Computed values

DFT (PBEsol) run on Al3 As2 In1 Sb2 [P1, #1] finished: enthalpy of formation = -0.20 eV/atom
OFR2 run on Bi2 S2 Te1 [R-3m, #166] (remark: doubtful) finished: harmonic mean of the directional hole effective masses = 1.749 m_0
DFT (r2SCAN) run on (11-20) Al1 Ga3 P3 Sb1 surface [R3m, #160], 9.9 Å film finished: ionisation energy = 5.09 eV
HSE06+D3(BJ) run on ordered HfS1.2Se0.8 [C2/m, #12], two-dimensional (2D) nanosheet, 1 layer finished: theoretical electronic band gap = 1.68 eV; vs expt.: bulk HfS1.2Se0.8 (alloy, CdI2-type layered hexagonal, P-3m1): band gap = 1.66 eV (300 K, optical absorption)